DFT results

We ran PBE on YSc3GaN5 (space group R3m) and found that its computed direct gap E_g,dir is 1.262 eV. When MgCdZn₂O₄ (space group P3m1, #156) (ε_biax = +0.75% in the (11-20) plane) is calculated with PBE0@PBE, the computed direct gap E_g,dir is 2.740 eV. We ran PBEsol on a 2D sheet of indium(II) sulfide (using the InSe cell parameters) and found that its computed direct gap E_g,dir is 1.325 eV. We ran GW (G₀W₀@PBE) on InScO₃ (space group P3m1, #156) and found that its computed direct gap E_g,dir is 3.093 eV. When magnesium silicon nitride (space group R3m, #160) is calculated with PBE+D3, the computed direct gap E_g,dir is 1.564 eV. When MgSiN2 (Pna21) is measured, the smallest direct gap is 6.35 eV (film, optical transmittance). When TiGeO₄ (space group Cmmm, #65) (+2% (100) biaxial strain, out-of-plane dimension fixed) is calculated with PBE, the computed direct gap E_g,dir is 1.066 eV. When CaB2SnO6 (space group R-3) (-1.5% biaxial strain in the (10-10) plane) is calculated with HSE06@PBE, the computed direct gap E_g,dir is 5.912 eV. We ran PBE0@PBE on a 2D sheet of Hf₃S₄Se₂ and found that its computed direct gap E_g,dir is 2.698 eV. When germanium(II) fluoride (space group Fm-3m, #225) is calculated with rev-vdW-DF2, the computed direct gap E_g,dir is 4.162 eV. When Ba₂Hf₂N₃H₃ (space group P-4m2, #115) (using the Ba₂Hf₂N₃F₃ cell parameters) is calculated with PBE, the computed direct gap E_g,dir is 1.812 eV. When aluminum(III) oxide (space group C2/m, #12) (using the Ga₂O₃ cell parameters) is calculated with LDA, the computed direct gap E_g,dir is 3.763 eV. Experiment gives unstrained Al2O3 (α, R-3c) a band gap of 8.7 eV (single crystal). We ran HSE06@PBE on orthorhombic tridymite (silicon(IV) oxide) (space group C222₁, #20) (ε_biax = -0.75% in the (001) plane) and found that its computed direct gap E_g,dir is 7.461 eV. Experimentally, unstrained SiO2 (P42/mnm) has an optical gap of 8.75 eV (single crystal, 290 K, optical absorption threshold). When SiGe (space group Cm, #8) (ε_biax = -2% in the (010) plane) is calculated with HSE06@PBE, the computed direct gap E_g,dir is 0.987 eV. When In₃AlO₆ (space group R3, #146) is calculated with HSE06@PBE, the computed direct gap E_g,dir is 3.422 eV. When CsAu3Se2 (space group P-3m1) (on the lattice of RbAu3Se2) is calculated with vdW-DF-cx (remark: doubtful: it relaxed to a cell whose proportions differ from the given one's by over 8%), the computed direct gap E_g,dir is 1.704 eV. When InGaP₂ (space group P3m1, #156) is calculated with HSE06, the computed direct gap E_g,dir is 1.531 eV. As measured, Ga0.5In0.5P (alloy, F-43m) has a band gap of 1.9 eV (298 K, direct, random alloy (disordered Ga/In)). When CsTlCl3 (space group Fm-3m) is calculated with HSE06@PBE, the computed direct gap E_g,dir is 2.337 eV. We ran BLYP on Sn₃Ge₃N₈ (space group Pm, #6) and found that its computed direct gap E_g,dir is 0.811 eV. When CsBiNb₂O₇ (space group P4/mmm, #123) is calculated with PBEsol, the computed direct gap E_g,dir is 1.983 eV. When YScInN3 (space group P3m1) is calculated with r2SCAN+D3(BJ), the computed direct gap E_g,dir is 2.393 eV. When SrZnHf₂O₆ (space group P4/mmm, #123) is calculated with r²SCAN, the computed direct gap E_g,dir is 1.056 eV. When Zn₈S₇Se (space group P3m1, #156) (at 5 gigapascals) is calculated with HSE06@PBE, the computed direct gap E_g,dir is 2.997 eV. We ran GW (G₀W₀@PBE) on AlBN2 (space group Pmmn) and found that its computed direct gap E_g,dir is 5.025 eV. When Mg2CdZn2O5 (space group R3m) (+3% uniaxial strain along [0001]) is calculated with HSE06, the computed direct gap E_g,dir is 1.981 eV.